[WC] monoclinic Pb3Hg2S5 in C2/m (remark: doubtful: it includes the strain energy of another functional's geometry): formation energy = -0.35 eV atom⁻¹
[PBE] Li2MnCl4 in Fmmm, +1.5% biaxial strain in the (001) plane: highest spin moment of any atom = 4.391 μB, E_strained − E_unstrained = 1.308 meV atom⁻¹, average of the two in-plane principal stresses (tension taken as positive) = 0.760 GPa
[LDA] hexagonal WReTe4 in P-6m2: density of states N(E) averaged over approximately E_F ± 0.2 eV = 0.643 states/eV per atom, highest spin moment of any atom = 0.060 μB
[MACE-MPA-0 (machine-learned potential)] tetragonal NaBaZrBiO6 in P4/nmm, -1.5% uniaxial strain along [110]: E_strained − E_unstrained = 2.750 meV atom⁻¹, uniaxial stress σ (positive in tension) = -3.944 GPa
[r2SCAN] tetragonal Ru5Cu2Al7 in P4/mmm, +2.4% biaxial strain in the (001) plane (remark: doubtful: the average over energy may be far from the value at the Fermi level itself, and can even change the other way): density of states N(E) averaged over approximately E_F ± 0.4 eV = 0.442 states/eV per atom
[MS2] rocksalt HfN: cell volume per atom = 11.4 Å³/atom; vs lab value: volume = 11.53 Å³/atom (diffraction)
[r2SCAN+rVV10] trigonal Al2In2N3As in P3m1: density of states N(E) averaged over approximately E_F ± 0.2 eV = 0.098 states/eV per atom
[PBE] trigonal HfSi3C2Ge2 in P3m1, at 4 GPa: cell volume per atom = 14.6 Å³/atom
[SCAN] monoclinic ordered Sc0.5Al0.5N in Cm, -1.5% biaxial strain in the (010) plane: CBM effective mass = 1.17 m0
[PBE+D3(BJ)] trigonal W3MoS3Se5 in P3m1: cell volume per atom = 18.9 Å³/atom
[PBEsol] rhombohedral NdOF in R-3m: cell volume per atom = 14.3 Å³/atom; vs lab value: volume = 14.74 Å³/atom (diffraction)
[HSE06@PBE] Ag2CO3 in P-1: computed E_g = 2.43 eV; vs lab value: Ag2CO3 (monoclinic, P21/m): band gap = 2.5 eV
[PBEsol] tetragonal Ba2TiSnO6 in P4/mmm: computed minimum vertical band gap = 2.087 eV
[LDA] rhombohedral LaLuSc2O6 in R32: computed minimum vertical band gap = 3.688 eV
[HSE06@PBE] monoclinic ordered Mg0.2Zn0.8O in C2/m, +1.5% uniaxial strain along [001]: computed minimum vertical band gap = 3.564 eV; vs lab value: Mg0.2Zn0.8O (alloy, Fm-3m): smallest direct gap = 4.73 eV (film, abstract says band gap)
[r2SCAN+SOC] hexagonal SnSb in P6/mmm, at 1.5 GPa: density of states N(E) averaged over approximately E_F ± 0.2 eV = 0.481 states/eV per atom, average Fermi velocity = 13.95 10⁵ m/s
[LDA] rhombohedral Cu4SnAs10 in R3m: lowest q = 0 optical phonon frequency ν_opt (minus sign if imaginary) = 26.41 cm^-1
[HSEsol] orthorhombic MoW2O9 in Cmmm: computed E_g = 1.20 eV
[PBEsol] cubic LaPtSb in F-43m, on the lattice of HoPtSb: average nearest-neighbor distance ⟨d_NN⟩ = 2.829 Å, average nearest-neighbor distance at the 4-coordinate La site = 2.829 Å
[PBE+D3(BJ)] rhombohedral Sb2Se2Te in R3m, +2% biaxial strain in the (0001) plane, other dimensions held: lowest q = 0 optical phonon frequency ν_opt (minus sign if imaginary) = 47.64 cm^-1
[r2SCAN] monoclinic TaHf2N3 in Cm: cell volume per atom = 11.5 Å³/atom
[PBEsol] rhombohedral BiFeO3 in R3c, +2.4% biaxial strain in the (0001) plane: length of lattice vector a = 5.678 Å, c = 13.37 Å, volumetric mass density = 8.346 g/cm^3, average nearest-neighbor distance ⟨d_NN⟩ = 2.024 Å, minimum distance from O to its nearest neighbors = 1.955 Å, distance from O to its farthest first-shell neighbor = 2.492 Å; vs lab value: unstrained BiFeO3 (R3c): density = 8.37 g/cm³; unstrained BiFeO3 (rhombohedral perovskite, R3c): a = 5.581, c = 13.876 Å (298 K)
[PBEsol] GaSe, two-dimensional crystal, +2.4% biaxial strain in its plane: average nearest-neighbor distance ⟨d_NN⟩ = 2.460 Å, vertical distance between the top and bottom atoms = 4.699 Å, minimum distance from Se to its nearest neighbors = 2.484 Å, distance from Se to its farthest first-shell neighbor = 2.484 Å
[PBEsol] tetragonal Pb2TiNbO6 in P4/mmm, -4.5% uniaxial strain along [110]: length of lattice vector a = 3.946 Å, c = 8.023 Å, volumetric mass density = 8.677 g/cm^3, average nearest-neighbor distance ⟨d_NN⟩ = 2.120 Å, minimum distance from Pb to its nearest neighbors = 2.694 Å, distance from Pb to its farthest first-shell neighbor = 2.924 Å